DFT results

formula & symmetry & system & measured & functional & remark & result \\
\hline
hexagonal Al$_4$SiC$_4$ & - & - & - & DFT (r2SCAN) & - & m$_h$* (harmonic average over directions) 1.067 m₀ \\
marcasite FeS2 & Pnnm & -1.2% uniaxial strain along [010] & - & DFT (PBEsol) & - & m$_h$* (harmonic average over directions) 0.751 m₀; ΔE vs. the undeformed cell 2.629 meV per atom; stress along the uniaxial loading direction (positive for tension) -5.463 GPa \\
monoclinic Rb$_2$GeBr$_3$Cl$_2$I & No. 8 & - & - & DFT (PBEsol) & - & m$_h$* (harmonic average over directions) 0.727 m₀ \\
rhombohedral BiFeO3 & R3c & - & ordered moment = 3.8 μB (for Fe, approximate) & vdW-DF-C09 & - & m$_h$* (harmonic average over directions) 2.927 m₀; maximum atom-resolved spin moment 3.642 Bohr magnetons \\
Sc2LiAgTe4 & Ima2 & - & - & MS2 & - & m$_h$* (harmonic average over directions) 0.427 m₀ \\
rhombohedral Sn$_2$Os$_3$Nb$_2$ & No. 160 & - & - & DFT (r2SCAN) & doubtful: the gap is so narrow that the bands may be inverted & m$_h$* (harmonic average over directions) 0.459 m₀ \\
Li2CdGeS4 & I-42m & - & - & DFT (PBEsol) & doubtful & m$_h$* (harmonic average over directions) 1.722 m₀ \\
monoclinic Ga$_2$SSe$_2$ & No. 12 & same cell size and shape as Sc$_2$SSe$_2$ & - & TASK & - & m$_h$* (harmonic average over directions) 0.668 m₀ \\
tetragonal Sn$_2$LaCsO$_6$ & No. 123 & -0.5% uniaxial deformation along [001] & - & DFT (r2SCAN) & doubtful & m$_h$* (harmonic average over directions) 2.155 m₀ \\
KBaHgBi & F-43m & - & - & DFT (PBEsol) & - & m$_h$* (harmonic average over directions) 0.402 m₀; Hill-averaged shear modulus G$_H$ 15.02 GPa; VRH Young's modulus 37.33 GPa; elastic stiffness c11 40.18 GPa; elastic stiffness c12 16.22 GPa \\
Ca6HfS8 & Fm-3m & +3% uniaxial strain along [111], other dimensions held & - & DFT (PBEsol) & - & m$_h$* (harmonic average over directions) 0.619 m₀; ΔE vs. the undeformed cell 5.759 meV per atom; stress along the uniaxial loading direction (positive for tension) 2.749 GPa \\
FrKNaSb & P-3m1 & - & - & TASK & - & m$_h$* (harmonic average over directions) 1.218 m₀ \\
trigonal Ga$_5$In$_3$Se$_5$S$_3$ & No. 156 & +1.5% equibiaxial strain in (0001), other strain components zero & - & rev-vdW-DF2 & - & m$_h$* (harmonic average over directions) 0.180 m₀; ΔE vs. the undeformed cell 3.336 meV per atom; mean in-plane stress σ$_∥$ (positive = tensile) 1.486 GPa \\
monoclinic BaSbO$_3$ & No. 12 & +2.25% uniaxial deformation along [001] & - & DFT (r2SCAN) & doubtful & m$_h$* (harmonic average over directions) 0.631 m₀ \\
monoclinic Al$_5$Sb$_3$As$_2$ & No. 5 & - & - & DFT (PBEsol) & - & m$_h$* (harmonic average over directions) 0.232 m₀; Hill-averaged shear modulus G$_H$ 32.33 GPa; VRH Young's modulus 82.28 GPa; Poisson's ratio ν$_H$ in the Hill approximation 0.272; estimated Vickers hardness (empirical correlation) 4.882 GPa \\
Rb2Cu2STe & Amm2 & - & - & vdW-DF2 & - & m$_h$* (harmonic average over directions) 1.056 m₀ \\
rhombohedral KN$_3$ (potassium azide) & No. 166 & - & - & DFT (PBEsol) & - & m$_h$* (harmonic average over directions) 2.206 m₀; Hill-averaged shear modulus G$_H$ 4.73 GPa; VRH Young's modulus 13.05 GPa; elastic stiffness c11 22.22 GPa; elastic stiffness c12 10.29 GPa \\
orthorhombic SeO$_2$Cl$_2$ & No. 43 & - & - & rev-vdW-DF2 & doubtful & m$_h$* (harmonic average over directions) 3.226 m₀ \\
CaF2 & Fm-3m & +0.5% uniaxial strain along [111] & - & mBJ & - & m$_h$* (harmonic average over directions) 2.507 m₀ \\
rhombohedral Zn$_3$Mg$_4$O$_7$ & No. 166 & ε$_{biax}$ = -3% in the (0001) plane & - & DFT (r2SCAN) & - & m$_h$* (harmonic average over directions) 1.204 m₀; ΔE vs. the undeformed cell 22.41 meV per atom; mean in-plane stress σ$_∥$ (positive = tensile) -13.06 GPa \\
tetragonal GaBN$_2$ & No. 115 & [110] axis strained by +2%, remaining dimensions unchanged & - & hybrid DFT (HSE06) & doubtful: the result may have an error that comes from the set-up or the analysis & m$_h$* (harmonic average over directions) 0.550 m₀ \\
CBr4 & I-42m & - & - & TASK & doubtful & m$_h$* (harmonic average over directions) 2.805 m₀ \\
cubic Cs$_3$SO$_4$H & No. 215 & +1% uniaxial deformation along [111] & - & DFT (r2SCAN) & - & m$_h$* (harmonic average over directions) 0.583 m₀; ΔE vs. the undeformed cell 0.108 meV per atom; stress along the uniaxial loading direction (positive for tension) 0.266 GPa \\
rhombohedral HfMnF$_6$ & No. 148 & - & - & DFT (r2SCAN) & doubtful & m$_h$* (harmonic average over directions) 1.871 m₀ \\
tetragonal VGaCu$_2$S$_4$ & No. 82 & - & - & hybrid DFT (HSE06) & - & m$_h$* (harmonic average over directions) 1.084 m₀; maximum atom-resolved spin moment 1.912 Bohr magnetons \\
delafossite CuAlO2 & R-3m & -1% uniaxial strain along [0001] & unstrained CuAlO2 (delafossite 3R, R-3m): hole mass = 0.9 m_e (single crystal, in the basal plane, 300 K, ARPES) & DFT (r2SCAN) & doubtful & m$_h$* (harmonic average over directions) 2.808 m₀ \\
cubic Ne (neon) & No. 225 & - & - & MS-PBEl & doubtful & m$_h$* (harmonic average over directions) 6.164 m₀ \\
orthorhombic C$_6$H$_2$Br$_2$N$_2$O & No. 19 & at a pressure of 4 GPa & - & r2SCAN+D3(BJ)-ATM & - & m$_h$* (harmonic average over directions) 5.141 m₀ \\
hexagonal strontium nickelate & No. 194 & -1.5% uniaxial deformation along [1$\bar{1}$00] & - & DFT (PBEsol) & doubtful & m$_h$* (harmonic average over directions) 3.319 m₀ \\
RbAgSiBr6 & P312 & - & - & hybrid DFT (HSE06) & doubtful & m$_h$* (harmonic average over directions) 3.715 m₀ \\
monoclinic C$_3$H$_6$O & No. 14 & - & - & r2SCAN+D3(BJ) & doubtful & m$_h$* (harmonic average over directions) 6.061 m₀ \\
Y3NbO7 & Cmcm & - & - & DFT (PBEsol) & - & m$_h$* (harmonic average over directions) 2.020 m₀ \\